Computed values

formula  symmetry  system  theory  remark  result  expt.
LiHgP  F-43m  -  PBE+D3(BJ)  -  ΔHf -0.33 eV atom⁻¹  -
wurtzite AlN  -  [0001], [1-100] shear strain component = +2.4%  r²SCAN+D3(BJ)-ATM  -  lowest optical-branch frequency at the BZ center (negative for an imaginary mode) 249.2 1/cm; average electronic part of the relative permittivity 4.193  unstrained AlN (P63mc): electronic permittivity = 4.6
AuF4K  I4/mcm, #140  -  MS2  doubtful: it includes the strain energy of another functional's geometry  ΔHf -1.77 eV atom⁻¹  -
AlO3Sc  R3, #146  R3 ordering, 71% unlike pairs  PBEsol  -  orientationally averaged effective hole mass (harmonic average) 1.166 mₑ; energy relative to the R3c ordering 34.55 meV atom⁻¹  -
CCo4Mn4N  P4/mmm, #123  -  PBEsol  -  magnetic moment per atom 1.38 μ_B/atom  -
InGaAlAs3  Pmm2  +0.75% uniaxial strain along [001]  PBEsol  -  volume 24.6 A^3/atom  -
GaAl3N4  Cm  -2.25% biaxial strain in the (001) plane  GLLB-SC  -  calculated band gap Eg 5.65 eV  Al0.75Ga0.25N (alloy, wurtzite, P63mc): band gap = 5.25 eV (film, 300 K, deep-UV photoluminescence)
Co3Mo3Nb2  Amm2, #38  -  PET-OMat-S (machine-learned potential)  -  volume 14.6 A^3/atom  -
CGaTa2 MAX phase  -  -  PBE  -  volume 14.4 A^3/atom  -
CoCu  P-6m2, #187  -  r²SCAN+rVV10  -  ΔHf 0.11 eV atom⁻¹  -
ordered MoSe1.5Te0.5  Imm2, #44  -  MACE-MPA-0+D3(BJ) (machine-learned potential)  -  ΔHf -0.59 eV atom⁻¹  -
Co8Gd3Mg  R3m, #160  -  PBE+U  -  highest spin moment of any atom 7.100 μB  -
STeTi  -  nanosheet, in-plane uniaxial ε = +1.5%, ⊥ shortest lattice translation, other dimensions kept constant  revPBE  -  WF 5.01 eV  -
TaNb6P7  P-6m2  -  PBE  -  ρ_calc 7.077 g cm⁻³; mean nearest-neighbour distance 2.545 Å; unit-cell edge length a 3.328 Å; unit-cell edge length c 23.36 Å; ⟨dNN⟩ (P site, 6-fold coordination) 2.545 Å  -
ordered CdI1.5Cl0.5  R-3m, #166  (0001) plane strained biaxially by +1.6%  HSE06@PBE  -  calculated band gap Eg 2.72 eV  -
CaSbSe3  R-3, #148  -  PET-OMAD-S+D3(BJ) (machine-learned potential)  without LO-TO splitting  highest Γ-point phonon frequency 258 1/cm  -
B2 W0.5Mo0.5  -  CsCl-type input structure  AM05  -  calculated band gap Eg 0.00 eV  -
Ag3In2Sn  P4/mmm, #123  -  r2SCAN  -  electronic DOS in a window of about ±0.2 eV centered on the Fermi energy 0.351 states/eV per atom  -
AgCsI6InRb  F-43m, #216  -  PET-MAD-S 1.6 (machine-learned potential)  -  incompressibility 23 GPa  -
ordered WGe0.2Si1.8  Imm2, #44  -  PET-OMAD-S (machine-learned potential)  -  ΔHf -0.40 eV atom⁻¹  -
C  R-3m  -1.6% biaxial strain in the (0001) plane  rev-vdW-DF2  -  calculated band gap Eg 0.00 eV  C (diamond, Fd-3m): band gap = 5.45 eV (undoped)
HfO6Pb2Sn  P4/mmm, #123  pressurized to 5 GPa  WC  -  calculated Eg^dir 2.430 eV  -
La2PbS6Sn  P21/c, #14  -  PBEsol  -  minimum first-shell coordination distance d_min of Sn 2.504 Å; first-shell Sn bond distance (max.) 2.766 Å  -
CdI2-type Cl2Mg  -  +1.5% biaxial strain in (0001), no Poisson relaxation  rVV10  -  effective mass of electrons 0.36 mₑ  -